Simulation summary

Calculations on GaInO3 (space group No. 167) with DFT-r2SCAN yield a ρ_calc of 7.201 g/cc, an average nearest-neighbor distance of 1.994 angstrom, a cell length a of 5.311 angstrom, a lattice parameter c of 13.17 angstrom and an avg. NN distance at the Ga site (6 neighbors) of 1.978 angstrom.
With DFT-PBE, we obtain for LiFeSi2 (space group No. 63) a ρ_calc of 3.663 g/cc, an average nearest-neighbor distance of 2.406 angstrom, a cell length a of 3.088 angstrom, a cell length b of 18.38 angstrom, a lattice parameter c of 3.801 angstrom and an avg. NN distance at the Fe site (5 neighbors) of 2.325 angstrom.
Calculations on Ga7N6As (space group No. 160) with DFT-PBE yield a ρ_calc of 5.844 g/cc, an average nearest-neighbor distance of 2.006 angstrom, a cell length a of 3.285 angstrom, a lattice parameter c of 59.03 angstrom and an avg. NN distance at the N site (4 neighbors) of 1.993 angstrom.
Experimentally, Pt (Fm-3m) has a density of 21.45 g/cm³ (native platinum) and a = 3.92 Å (cubic). Calculations on fcc Pt with DFT (LDA) yield a ρ_calc of 21.81 g/cc, an average nearest-neighbor distance of 2.759 angstrom, a cell length a of 3.902 angstrom and an avg. NN distance at the Pt site (12 neighbors) of 2.759 angstrom.
Calculations on GeSiN2O (space group No. 1) (P1 ordering, 64% unlike pairs) with DFT-PBEsol yield a ρ_calc of 3.728 g/cc, an average nearest-neighbor distance of 1.707 angstrom, a cell length a of 5.650 angstrom, a cell length b of 7.311 angstrom and a lattice parameter c of 7.352 angstrom.
Calculations on ReSTe (space group No. 186) with PBE+D3(BJ) yield a ρ_calc of 9.658 g/cc, an average nearest-neighbor distance of 2.500 angstrom, a cell length a of 3.236 angstrom, a lattice parameter c of 13.11 angstrom and an avg. NN distance at the Re site (6 neighbors) of 2.571 angstrom.
Calculations on Hf2N2O (space group No. 36) with DFT-PBEsol yield a ρ_calc of 6.704 g/cc, an average nearest-neighbor distance of 1.973 angstrom, a cell length a of 10.88 angstrom, a cell length b of 6.300 angstrom, a lattice parameter c of 5.798 angstrom and an avg. NN distance at the Hf site (4 neighbors) of 2.012 angstrom.
With DFT-r2SCAN, we obtain for TiMo (space group No. 166) a ρ_calc of 7.372 g/cc, an average nearest-neighbor distance of 2.683 angstrom, a cell length a of 3.033 angstrom, a lattice parameter c of 12.20 angstrom and a shortest interatomic distance involving Mo of 2.683 angstrom.
In the lab, Mg3Sn (Pm-3m) shows a = 4.53 Å (nanostructure, aberration-corrected STEM). With DFT-PBEsol, we obtain for Mg3Sn (space group No. 221) a ρ_calc of 3.624 g/cc, an average nearest-neighbor distance of 3.143 angstrom, a cell length a of 4.445 angstrom and an avg. NN distance at the Mg site (12 neighbors) of 3.143 angstrom.
Calculations on Ta2NbCN2 (space group No. 8) with DFT-PBE yield a ρ_calc of 11.63 g/cc, an average nearest-neighbor distance of 2.103 angstrom, a cell length a of 10.52 angstrom, a cell length b of 5.859 angstrom, a lattice parameter c of 5.267 angstrom and a β (conventional cell) of 119.5 °.
Calculations on SrPbSn2O6 (space group Pmm2) with DFT-PBE yield a ρ_calc of 7.438 g/cc, an average nearest-neighbor distance of 2.171 angstrom, a cell length a of 4.114 angstrom, a cell length b of 8.242 angstrom, a lattice parameter c of 4.136 angstrom and an avg. NN distance at the Sr site (12 neighbors) of 2.893 angstrom.
Calculations on KRbAu2 (space group No. 225) ((001) plane strained biaxially by -1.6%) with DFT-PBE yield a ρ_calc of 6.317 g/cc, an average nearest-neighbor distance of 3.538 angstrom, a minimum first-shell coordination distance d_min of K of 3.538 angstrom, a maximum distance from K to its first-shell neighbors of 3.538 angstrom and a lattice strain perpendicular to the (001) planes of 1.158 %.
With DFT-PBE, we obtain for HgMgSeTe (space group R3m) a ρ_calc of 5.620 g/cc, an average nearest-neighbor distance of 2.719 angstrom, a cell length a of 4.493 angstrom, a lattice parameter c of 21.87 angstrom and an avg. NN distance at the Mg site (4 neighbors) of 2.712 angstrom.
Calculations on L12-ordered Fe3Pt ((001) plane strained biaxially by -1.2%) with DFT-PBEsol yield a ρ_calc of 12.07 g/cc, an average nearest-neighbor distance of 2.576 angstrom, a minimum first-shell coordination distance d_min of Fe of 2.576 angstrom, a maximum distance from Fe to its first-shell neighbors of 2.617 angstrom and a lattice strain perpendicular to the (001) planes of 1.935 %.
Calculations on Zr3Si3N8 (space group No. 174) with DFT-PBE yield a ρ_calc of 4.023 g/cc, an average nearest-neighbor distance of 1.843 angstrom, a cell length a of 8.405 angstrom, a lattice parameter c of 3.171 angstrom and an avg. NN distance at the Zr site (4 neighbors) of 2.047 angstrom.
Calculations on CuInSn2 (space group No. 187) with DFT-r2SCAN yield a ρ_calc of 7.309 g/cc, an average nearest-neighbor distance of 2.762 angstrom, a cell length a of 4.265 angstrom, a lattice parameter c of 11.99 angstrom and an avg. NN distance at the Cu site (8 neighbors) of 2.726 angstrom.